Computed values

With rVV10, we obtain for S5 Te1 V1 W2 (P3m1) an elastic constant C13 of 15.65 GPa, an elastic constant C33 of 53.57 GPa, an elastic constant C44 of 12.35 GPa, a largest spin moment on one atom of 0.765 μB and a Poisson's ratio (Hill average) of 0.249. With LAK, we obtain for Ge7C (Pmm2) (remark: doubtful: it includes the strain energy of another functional's geometry) an energy of formation of 0.31 eV per atom. Calculations on ZrFeOs2B2 (Cmmm) (spins 120° spiral) with r2SCAN (remark: doubtful) yield an energy relative to the parallel start of 23.43 meV per Fe atom. Calculations on Ga2 In4 La1 Pt1 (P4/mmm) (+1.5% biaxial strain in the (001) plane) with r2SCAN yield a strain normal to the (001) plane of -1.427 %. Calculations on NbRu2Al (P4/mmm) with PBEsol yield a volume of 14.4 Å³ per atom. When NbRu2Al (Fm-3m) is measured, the volume is 14.43 Å³/atom (diffraction). With r2SCAN, we obtain for Sc2Ni2Zn (Immm) an energy of formation of -0.50 eV per atom. With EAM (force field), we obtain for TaW7 (Immm) (remark: without LO-TO splitting) a top optical phonon of 229 cm⁻¹. With rev-vdW-DF2, we obtain for Ga4Ge4Te3S (Pm) a volume of 27.0 Å³ per atom. With WC, we obtain for Ni2 Rh1 W1 (I4/mmm) (-0.5% biaxial strain in the (100) plane) (remark: doubtful: the average over energy may be far from the value at the Fermi level itself, and can even change the other way) a density of states within about 0.2 eV of the Fermi level of 0.717 states/eV per atom. Calculations on In2Si2O7 (C2/m) (+1% uniaxial strain along [001]) with PBEsol yield a volume of 12.1 Å³ per atom. As measured, unstrained In2Si2O7 (C2/m) has a volume of 11.89 Å³/atom (300 K, diffraction). Calculations on CuNi2Se4 (C2/m) with MACE-MPA-0 (machine-learned potential) yield a lowest optical phonon at the zone centre (negative if imaginary) of 69.03 cm⁻¹. With SCAN+rVV10, we obtain for Co2 Pt7 (P-31m) a density of states within about 0.2 eV of the Fermi level of 0.710 states/eV per atom, a spin polarisation near the Fermi level of -10.66 % and a largest spin moment on one atom of 2.219 μB. With PBEsol+DMFT, we obtain for Co4 Ge1 Si1 (Pmc2_1) a largest lasting moment of a d shell in the paramagnet of 0.302 μB, a largest instantaneous moment of a d shell of 1.417 μB and a mass enhancement of the quasiparticles of 1.586. With HSE06, we obtain for Sr6AsP2At3 (C2/m) (+1% uniaxial strain along [100]) a calculated band gap of 2.22 eV. With PET-MAD-S 1.6 (machine-learned potential), we obtain for Cu1 P2 Zr6 (P-62m) a shear modulus (Hill average) of 64.46 GPa, a Young's modulus (Hill average) of 165.1 GPa, an elastic constant C11 of 206.2 GPa, an elastic constant C12 of 74.33 GPa, an elastic constant C13 of 96.87 GPa and an elastic constant C33 of 180.4 GPa. With PBEsol, we obtain for P1 Sb1 Se1 (P4/nmm) a density of states within about 0.2 eV of the Fermi level of 0.457 states/eV per atom.